Crystal & Space group & Theory & Volume [Å3/atom] & experimental value \\
\hline
TaVO5 & P21/m & DFT (r2SCAN) & 12.9 & TaVO5 (Pnma): volume 16.19 Å³/atom (diffraction) \\
IrPd & P4/mmm & DFT-PBE & 14.8 & - \\
ZrMoTi6S16 & Immm & PET-OMat-S (machine-learned potential) & 20.1 & - \\
KAlF4 & P4/mbm & PET-MAD-S 1.6 (machine-learned potential) & 13.0 & volume 13.05 Å³/atom (diffraction) \\
Sn4SSe2Te & Pmmm & DFT (LDA) & 26.1 & - \\
trigonal Se & P3121 & r²SCAN+D3(BJ) & 27.1 & volume 27.10 Å³/atom (diffraction) \\
InGaTe2 & P-6m2 & rev-vdW-DF2 & 33.5 & - \\
Au & Im-3m & RPBE & 18.8 & Au (Fm-3m): volume 16.88 Å³/atom (293 K, diffraction) \\
BaPb3 & R-3m & SevenNet-l3i5 (machine-learned potential) & 35.1 & - \\
beta-MoB & Cmcm & MACE-MPA-0 (machine-learned potential) & 10.4 & MoB (I41/amd): volume 10.23 Å³/atom (diffraction) \\
RuIr & P-3m1 & MACE-MPA-0 (machine-learned potential) & 14.1 & - \\
Ni2GeSi & P21 & DFT-PBEsol & 11.9 & - \\
Hf3Ge2 & P4/mbm & PET-MAD-S 1.6 (machine-learned potential) & 18.7 & - \\
Ti2RuOs & Fm-3m & MACE-MPA-0 (machine-learned potential) & 14.7 & - \\
cubic perovskite BiAlO3 & - & DFT-PBEsol & 10.6 & - \\
LiPd2BiO4 & P4/nmm & SevenNet-0 (machine-learned potential) & 13.5 & volume 13.00 Å³/atom (diffraction) \\
K2Cu2Cl3Br3 & Cm & PET-OMat-S (machine-learned potential) & 27.9 & - \\
CaSr3 & Pm-3m & SevenNet-l3i5 (machine-learned potential) & 51.2 & - \\
TaIrSi2 & Pmn21 & DFT-PBE & 14.5 & - \\
Al4In2WO12 & P1 & DFT (r2SCAN) & 10.4 & - \\
TaNbW6Si6Ge2 & Fmm2 & DFT-PBE & 15.4 & - \\
SnSi2 & Imm2 & BLYP & 27.0 & - \\
MoWO6 & P4mm & DFT (r2SCAN) & 14.1 & - \\
CaMgH4 & I41md & DFT-PBEsol & 12.5 & - \\
wurtzite AlAs & P63mc & DFT-PBE & 23.5 & AlAs (F-43m): volume 22.67 Å³/atom (diffraction) \\
anatase HfO2 & - & DFT-PBE & 14.1 & HfO2 (P21/c): volume 11.53 Å³/atom (diffraction) \\
In4Al3GaP6As2 & Pm & GFN1-xTB (tight binding) & 24.0 & - \\
Nb4CN4 & I4/m & DFT-PBE & 11.6 & - \\
Pd2TeS3 & P21 & DFT-PBE & 19.1 & - \\
2H-SiC & - & MACE-MPA-0 (machine-learned potential) & 10.6 & volume 10.34 Å³/atom (diffraction) \\
bcc In & - & PET-MAD-S 1.6 (machine-learned potential) & 26.4 & In (I4/mmm): volume 26.14 Å³/atom (diffraction) \\
Zn3As2P4 & P-43m & PET-MAD-S 1.6 (machine-learned potential) & 19.9 & - \\